Calculated properties

a (001)-oriented LiHfAu4 surface (C2/m) was studied in r2SCAN, where its work function Φ equals 3.29 eV.

Fe(SCN)2 (C2/m) was studied in r2SCAN, where its formation enthalpy equals 0.11 eV/atom.

In experiments on Ba2Nb5O9 (P4/mmm), the volume is 13.29 Å³/atom (diffraction). Ba2Nb5O9 (P4/mmm) was studied in r2SCAN, where its V/N equals 13.4 Å^3/atom.

Within r2SCAN+U, NbV2O6 (P1) is found to have a K0 of 150 GPa.